Simulation summary

| crystal | symmetry | system | theory | remark | result | measured |
|---|---|---|---|---|---|---|
| Ni3Co | Pm-3m | fixed Ni3Sn cell | DFT (r2SCAN) | - | near-Fermi-level density of states (DOS, window half-width ≈ 0.2 eV) 1.388 states/eV per atom; average vF 2.407 10⁵ m/s; spin polarization near the Fermi level -77.37 %; max. atomic spin moment ms 2.178 μ_B | unstrained Ni3Co (Fm-3m): ordered moment 1.9 μB (for Co, neutron diffraction) |
| In4AlN2As3 | R3m | - | DFT (PBEsol) | - | near-Fermi-level density of states (DOS, window half-width ≈ 0.2 eV) 0.144 states/eV per atom | - |
| NO2 | P-1 | - | DFT (LDA) | - | computed bandgap energy 2.00 eV | - |
| Li2LaO6I | R-3 | at p = 8 GPa | M05 | - | computed bandgap energy 6.34 eV | - |
| KCoO2 | P4/nmm | +1% biaxial strain in the (001) plane | B3LYP | not the ground state | cell volume per atom 15.1 Å3/atom | unstrained KCoO2 (P4/nmm): volume 14.36 Å³/atom (diffraction) |
| YScCu2O4 | P-3m1 | - | DFT (r2SCAN) | without LO-TO splitting | maximum zone-center phonon frequency (no LO-TO splitting) 737 cm-1 | - |
| Ca2ZrMnO6 | Fm-3m | fixed Sr2ZrMnO6 cell | hybrid DFT (HSE06) | - | ⟨dNN⟩ 2.084 Å; mean bond length between the Ca site and its 12 nearest neighbours 2.791 Å | - |
| AlB2-type ZrB2 | P6/mmm | - | DFT (r2SCAN) | - | resistivity ρ at 300 K 5.2 μΩ-cm | resistivity 9.2 μΩ cm (AlB2 type, 293 K) |
| Pd3Ir3GeSi2 | P-6 | - | DFT (PBEsol) | - | lowest q = 0 optical phonon frequency ν_opt (minus sign if imaginary) 56.03 cm-1 | - |
| Zn5SeTe4 | I-4 | - | DFT (LDA) | - | computed min. direct gap 1.232 eV | - |
| corundum-type V2O3 | R-3c | +2.4% uniaxial strain along [0001], other dimensions held | hybrid DFT (HSE06) | doubtful | computed bandgap energy 1.14 eV | unstrained V2O3 (C2/c): band gap 0.6 eV (at an unstated temperature) |
| Na3AuO | Pm-3m | - | WC | - | formation enthalpy -0.84 eV atom⁻¹ | - |
| InN | F-43m | -4.5% biaxial strain in the (110) plane | GFN1-xTB (tight binding) | - | lowest q = 0 optical phonon frequency ν_opt (minus sign if imaginary) 437.3 cm-1 | - |
| Sc2RuCd2 | I4/mmm | - | rev-vdW-DF2 | - | cell volume per atom 19.6 Å3/atom | - |
| GaAl2N3 | P6_3mc | -1% biaxial strain parallel to (0001) | HSE03 | - | computed min. direct gap 4.378 eV | GaAl2N3 (alloy, P63mc): band gap 4.87 eV (film, optical transmittance and reflectance) |
| Cs2KRbAu2P2 | Pm | at 2 GPa | evGW@r2SCAN | - | computed bandgap energy 1.76 eV | - |